Computed values

HSE gives BaCuAs2 (Cmcm) (-1% biaxial strain in the (001) plane) a calculated E_g of 0.00 eV.
HSE predicts that Cs3Bi2Br9 (P-3m1) has a calculated E_g of 3.32 eV. In experiments on it, the optical gap is 2.6 eV (trigonal layered perovskite derivative, powder, UV-vis diffuse reflectance).
GGA-PBEsol gives Sc4AgAl3 (I4/mmm) a calculated E_g of 0.00 eV.
HSE predicts that K2AlO2F (P-3m1) has a calculated E_g of 6.00 eV.
LDA predicts that Ni6SnSb (P-6m2) has a calculated E_g of 0.00 eV.
DD-r2SCANH predicts that CaMgTl2BrCl5 (P1) has a calculated E_g of 5.80 eV.
HSE gives Ga3Al2As3P2 (Cm) (+2.25% shear strain between [001] and [010]) a calculated E_g of 1.98 eV.
GW (G0W0 from r2SCAN) gives gamma-GaSe (R3m) (+1.5% shear deformation between [11-20] and [1-100]) a calculated E_g of 2.20 eV. When unstrained GaSe (R3m) is measured, the band gap is 2.0 eV.
mTASK predicts that Au5InF8 (I-4m2) has a calculated E_g of 0.00 eV.
HISS predicts that HfAg2 (P6/mmm) has a calculated E_g of 0.00 eV.
HSE predicts that CaInFeF6 (P312) has a calculated E_g of 3.17 eV.
rSCAN predicts that ZrTiPd (P4/nmm) has a calculated E_g of 0.00 eV.
HISS predicts that Ca2VO3 (Immm) (under uniaxial strain of +1.6% in the [010] direction) has a calculated E_g of 4.61 eV.
HSE predicts that TaV2SiC4 (P3m1) (at 4.5 gigapascals) has a calculated E_g of 0.00 eV.
HSE gives GaAl3BAs5 (R3m) (+0.75% (0001) biaxial strain) a calculated E_g of 0.91 eV.
GGA-PBEsol gives Ta4Si3Ge (C2/m) a calculated E_g of 0.00 eV.